Computed values

formula; symmetry; method; volume per atom [Å3/atom]; measured
SiP; Pnnm; PBEsol; 20; SiP (Cmc21): volume = 20.64 Å³/atom (293 K, diffraction)
NaPrO2; I41/amd; PBEsol; 15; -